First-principles data

- CaSO4 (F-43m), (110) surface, 9.0 Å film: DFT (PBEsol) electron affinity 2.44 eV
- GaCuSe2 (P3m1, No. 156): PW91 density of states within about 0.4 eV of the Fermi level 0.171 states/eV per atom
- Mn3Sn (P63/mmc): DFT (PBEsol) largest spin moment on one atom 1.616 μB; vs experiment: ordered moment 3 μB (for Mn, by neutron diffraction)
- Hf2SSeTe2 (Cm, No. 8): PBE+D3(BJ) lattice constant a 14.22 Å, lattice constant b 3.744 Å, lattice constant c 6.528 Å, density 7.578 g/cm³, mean distance to the nearest neighbour 2.670 Å, β of the conventional cell 114.2 °